PBEsol gives V_Ge⁰ (site 1 of 2) in ordered Mg₀.₅Zn₀.₅GeO₃ (R3) (40-site supercell) a total spin moment m_s of the cell of 4.001 Bohr magnetons and a maximum local spin moment of 0.442 Bohr magnetons.
HSE06 gives the (110) facet of B2 CsCl (5.6 Å slab) a theoretical electronic band gap of 5.4 eV. In the lab, bulk CsCl (Pm-3m) shows a band gap of 8.3 eV.
RPBE gives the (001) facet of cubic ZrOS (8.5 Å slab) (remark: doubtful: it includes the strain energy of another functional's geometry) a surface energy of 1.4 J/m^2.
MACE-MPA-0+D3(BJ) (machine-learned potential) gives the (100) facet of CdSnO₃ (C2/m) (11.6 Å slab) a surface energy of 0.9 J/m^2.